| Crystal | Symmetry | Theory | Volume [Å³/atom] | expt. |
|---|---|---|---|---|
| LiMnGeF7 | P-3 | r²SCAN+rVV10 | 11.0 | - |
| Hg2Ag5O6 | C2/m | DFT-r2SCAN | 18.8 | - |
| SnCuPd2 | P4/mmm | DFT-r2SCAN | 15.3 | - |
| LiPt2In | Fm-3m | DFT-r2SCAN | 15.5 | - |
| Ba2TaIrSe6 | Pnnm | r²SCAN+rVV10 | 25.8 | - |
| AgRb3Se | Pnma | DFT-r2SCAN | 49.8 | - |
| Mn3Rb2S4 | P1 | r²SCAN+rVV10 | 23.9 | - |
| Nb9C8S2 | P-6m2 | DFT-PBE | 13.1 | - |
| RbV3S2O14H6 jarosite | - | r²SCAN+U | 10.6 | - |
| Mn9ScSi6 | Amm2 | DFT-r2SCAN | 13.1 | - |
| DyAsO4 | I41/amd | DFT-r2SCAN | 13.1 | volume = 13.10 Å³/atom (diffraction) |
| Ni3Mn2MgSi3 | Pnma | DFT-r2SCAN | 12.7 | - |
| D019 PtCo3 | - | DFT-r2SCAN | 12.0 | - |
| L12 LuPt3 | Pm-3m | DFT-PBE | 17.0 | volume = 16.33 Å³/atom (diffraction) |
| Fe3Ni2F10 | C2/m | r²SCAN+U | 12.1 | - |
| TiCu4S4 | I-42m | HSEsol | 17.0 | - |
| Tc2YNaO6 | Pmc2_1 | DFT-r2SCAN | 11.4 | - |
| FeScH3 | Cmcm | DFT-r2SCAN | 7.9 | - |
| Al2Ga2Pu | I4/mmm | DFT-PBE | 19.3 | - |
| BiSrLi | P-62m | DFT-HSE06 | 29.8 | - |
| TlF (thallium fluoride) | Fm-3m | r²SCAN+rVV10 | 20.9 | TlF (Pma2): volume = 21.63 Å³/atom (diffraction) |
| BeZnSe2 | I-42d | DFT-r2SCAN | 19.8 | - |
| NbO(PO4) (niobium oxyphosphate) | P4/n | r²SCAN+U | 12.1 | volume = 11.97 Å³/atom (298 K, diffraction) |
| titanium dioxide(H) | - | DFT-r2SCAN | 12.8 | TiO2 (P42/mnm): volume = 10.41 Å³/atom (diffraction) |